DFT results

With r2SCAN-L, we obtain for a neutral vanadium-on-Sb antisite in SbVO<sub>4</sub> [I4<sub>1</sub>md] (vs. pure elements, 24 atoms/cell) (remark: doubtful: it includes the strain energy of another functional's geometry) an energy of formation of -3.4 eV.
Calculations on Cl<sub>O</sub> (site 1 of 2) in LaCoO<sub>3</sub> [Pnma] (doped with 8.33% chlorine) with optB86b-vdW yield a DOS near E<sub>F</sub> (about ±0.4 eV) of 0.582 states/eV per atom, a spin polarisation near the Fermi level of -39.63 %, a total spin magnetic moment of the cell of 4.772 μ_B and a highest spin magnetic moment among all atomic sites of 1.812 μ_B.
Calculations on a 2D slab of Te<sub>2</sub>O<sub>3</sub>F<sub>2</sub> [P-1] (1-layer slab) with rVV10 yield a computed lowest direct bandgap of 3.286 eV.
With r²SCAN, we obtain for V<sub>Al</sub><sup>0</sup> (next to 6 Al, 3 Cr and 3 Ti) in Ti<sub>3</sub>CrAl<sub>2</sub>C<sub>2</sub> [P3m1] (calculated in a cell of 32 atoms) a DOS near E<sub>F</sub> (about ±0.4 eV) of 0.435 states/eV per atom, a spin polarisation near the Fermi level of 1.78 %, a total spin magnetic moment of the cell of 6.616 μ_B and a highest spin magnetic moment among all atomic sites of 2.076 μ_B.
With HISS, we obtain for a (010) slab of Ag<sub>4</sub>SiSe<sub>4</sub> [Cm] (13.2 Å slab) a computed lowest direct bandgap of 1.006 eV.
Calculations on Br<sub>S</sub> in 1T-TiS<sub>2</sub> (1 in every 18 substituted) with optB88-vdW (remark: doubtful: it includes the strain energy of another functional's geometry) yield an energy of substitution of -0.4 eV.
Calculations on Cu2O [P43212] with r2SCAN+D3(BJ)-ATM yield an average volume per atom of 13 Å3/atom. As measured, Cu2O (Pn-3m) has a volume of 12.97 Å³/atom (diffraction).
Calculations on Nb<sub>V</sub> in Sc<sub>2</sub>VRh<sub>5</sub>B<sub>2</sub> [P4/mbm] (1 in every 4 substituted) with r2SCAN+rVV10 yield a DOS near E<sub>F</sub> (about ±0.4 eV) of 0.364 states/eV per atom, a spin polarisation near the Fermi level of 30.24 %, a total spin magnetic moment of the cell of 5.51 μ_B and a highest spin magnetic moment among all atomic sites of 1.710 μ_B.
With HSE12, we obtain for a (010) slab of HfZr<sub>2</sub>MoC<sub>4</sub> [C2/m] (8.1 Å slab) a vacuum work function of 3.3 eV.
Calculations on a (110) slab of Rb<sub>2</sub>HgO<sub>2</sub> [I4/mmm] (8.7 Å slab) with r²SCAN yield an ionisation energy of 4.0 eV.
With mTASK, we obtain for the (10-11) surface of MgHfO3 [R-3] (4.4 Å film) an ionisation energy of 5.3 eV.
With PET-MAD-S 1.6 (machine-learned potential), we obtain for Pb substituting for Cd in CdO [Fm-3m] (1 in 16) an energy of substitution of 0.7 eV.
Calculations on a (100) slab of BaGa [I4/mmm] (14.6 Å slab) with r2SCAN+D4+SOC yield a vacuum work function of 3.1 eV.
Calculations on a (11-20) slab of SrBi<sub>2</sub>O<sub>6</sub> [P-31m] (8.4 Å slab) with r²SCAN yield an ionisation energy of 7.2 eV.
With PBEsol, we obtain for a (0001) slab of α-Ga<sub>2</sub>O<sub>3</sub> [R-3c] (4.5 Å slab) an electron affinity of 3.8 eV. In experiments on Ga2O3 (C2/m), the electron affinity is 4 eV.
With r²SCAN, we obtain for TlCu<sub>3</sub>Se<sub>2</sub> [C2/m] an average volume per atom of 20 Å3/atom.
Calculations on Cu<sub>2</sub>GaAl<sub>3</sub> [P-4m2] with HSE06 (remark: doubtful) yield a DOS near E<sub>F</sub> (about ±0.4 eV) of 0.258 states/eV per atom.
Calculations on Na<sub>Rb</sub> in Rb<sub>2</sub>CdFCl<sub>3</sub> [Immm] (1 in every 10 substituted) with r²SCAN yield a lattice constant a of 4.423 angstrom, a b of 5.194 angstrom, a c of 16.50 angstrom, a ⟨d⟩ from the doped site to its 9 NNs of 3.317 angstrom and a relative change in volume per atom of -1.949 %.
Calculations on V<sub>Re</sub><sup>0</sup> in PuReB<sub>2</sub> [Pnma] (calculated in a cell of 32 atoms) with PBEsol yield an avg. 1NN radial relaxation around the defect (+ outward, − inward) of 0.043 angstrom and a maximum host-atom displacement Δr<sub>max</sub> of 0.309 angstrom.
With r²SCAN, we obtain for La<sub>6</sub>IrSn<sub>2</sub> [P-62m] an E<sub>f</sub> of -0.7 eV/atom.
With r2SCAN+D3(BJ), we obtain for O<sub>i</sub><sup>0</sup> in RbBiF<sub>6</sub> [R-3] (vs. pure elements, 24 atoms/cell) an energy of formation of 2.3 eV.
With r²SCAN, we obtain for a (100) slab of BaPdP [I4<sub>1</sub>md] (4.4 Å slab) an E<sub>surf</sub> of 0.7 J/m2.
Calculations on S substituting for Br in K2RuBr6 [Fm-3m] (1 in 24) with r²SCAN yield a spin polarisation near the Fermi level of -34.66 %, a total spin magnetic moment of the cell of 7.268 μ_B and a highest spin magnetic moment among all atomic sites of 1.492 μ_B.
Calculations on arsenic at the sulfur position (As_S) (site 4 of 4) in WVS2Se2 [P1, triclinic] (1 in 8) with LDA (remark: doubtful: the cell may not be fully relaxed) yield a DOS near E<sub>F</sub> (about ±0.4 eV) of 0.595 states/eV per atom.